Formula & Space group & Case & observed & Method & Remark & Result \\
\hline
trigonal MnLiNa$_{2}$H$_{6}$ & P-3m1, No. 164 & - & - & PET-OMat-S (machine-learned potential) & - & volume 11 Å³ per atom \\
orthorhombic Y$_{2}$LaO$_{4}$ & Cmcm, No. 63 & +0.75% biaxial strain in the (001) plane & - & HISS & - & energy relative to the unstrained cell 1.430 meV/atom; mean in-plane stress, positive in tension 2.160 GPa \\
tetragonal TiBaS$_{3}$ & P4mm, No. 99 & - & - & HSE & - & formation energy -1.8 eV per atom \\
cyclohexasulfur (S) & - & at 2 GPa & - & HSE06+D3 & - & change in volume -16.79 % \\
trigonal Co$_{8}$MoNb$_{2}$Ta & P3m1, No. 156 & - & - & GGA-PBEsol & - & formation energy -0.2 eV per atom \\
monoclinic ordered Ta$_{0.25}$Nb$_{0.75}$As$_{0.25}$P$_{0.75}$ & Cm, No. 8 & at 15 GPa & - & r²SCAN & - & volume 15 Å³ per atom \\
Cs2CrF4 & I4/mmm & - & - & r2SCAN+rVV10 & not the ground state & volume 19 Å³ per atom \\
Nb5W4Co & P4/mmm & - & - & GGA-PBEsol & not the ground state; doubtful & lowest optical phonon at the zone centre (negative if imaginary) 42.59 cm⁻¹ \\
tetragonal CrTaTi$_{2}$ & P4/mmm, No. 123 & - & - & MACE-MPA-0 (machine-learned potential) & - & bulk modulus 152 GPa \\
tetragonal In$_{2}$FeS$_{4}$ & I-4, No. 82 & - & - & GGA-PBEsol & - & density of states within about 0.2 eV of the Fermi level 0.523 states/eV per atom; spin polarisation near the Fermi level -100 %; largest spin moment on one atom 3.080 μB \\
cubic SnGaPt$_{6}$ & Fm-3m, No. 225 & at 3 GPa & - & HSE & - & calculated band gap 0.0 eV \\
MnV & Pm-3m & - & - & PBEsol+DMFT & - & largest lasting moment of a d shell in the paramagnet 0.076 μB; largest instantaneous moment of a d shell 1.865 μB; mass enhancement of the quasiparticles 1.237 \\
trigonal ordered CsLaTe$_{0.5}$Se$_{1.5}$ & P3m1, No. 156 & - & - & SevenNet-l3i5 (machine-learned potential) & - & shear modulus (Hill average) 12.74 GPa; Young's modulus (Hill average) 32.87 GPa; elastic constant C11 44.79 GPa; elastic constant C12 18.95 GPa; elastic constant C13 16.36 GPa; elastic constant C33 41.86 GPa \\
trigonal CdSnS$_{2}$ & P-3m1, No. 164 & - & - & GGA-PBEsol & doubtful: the gap is so narrow that the bands may be crossed or inverted & calculated band gap 0.0 eV \\
Ni5Al7 & Amm2 & - & - & MACE-MPA-0 (machine-learned potential) & - & volume 13 Å³ per atom \\
rhombohedral Ga$_{3}$B$_{4}$N$_{6}$As & R3m, No. 160 & on the lattice of Al3B4N6As & - & r²SCAN & - & mean distance to the nearest neighbour 1.652 Å; mean distance from the Ga site to its first shell of neighbours 1.869 Å \\
stibnite Sb$_{2}$S$_{3}$ & Pnma, No. 62 & +0.75% shear strain between [001] and [010] & unstrained Sb2S3 (orthorhombic, Pnma): band gap = 1.72 eV (298 K, direct) & HSE06+D3 & - & calculated band gap 1.9 eV \\
tetragonal GeS$_{2}$ & P4$_{2}$/nmc, No. 137 & at 1 GPa & - & HSE06+D3 & - & mean electron effective mass 0.25 electron masses \\
hexagonal Ga$_{4}$ScZr & P6/mmm, No. 191 & - & - & PET-OMat-S (machine-learned potential) & - & formation energy -0.5 eV per atom \\
trigonal Zn$_{4}$CdMgO$_{6}$ & P3, No. 143 & -3% biaxial strain in the (0001) plane & - & GW (G₀W₀@r2SCAN) & - & calculated band gap 2.4 eV \\
C18H10F3NO6S4 & P-1 & at 3 GPa & C18H10F3NO6S4 (P-1) at ambient pressure: volume = 11.74 Å³/atom (300 K, diffraction) & PET-OMat-S+D3(BJ) (machine-learned potential) & - & volume 10 Å³ per atom \\
Cu8Ru & I4/mmm & - & - & GGA-PBEsol & - & volume 12 Å³ per atom \\
orthorhombic AlMg$_{2}$SbN$_{4}$ & Pmn2$_{1}$, No. 31 & - & - & G0W0+BSE & - & refractive index at 589 nm with excitons 2.305 \\
monoclinic PtCo$_{5}$MoTa & C2, No. 5 & - & - & r²SCAN & - & density of states within about 0.4 eV of the Fermi level 0.628 states/eV per atom; spin polarisation near the Fermi level -11.47 %; largest spin moment on one atom 1.175 μB \\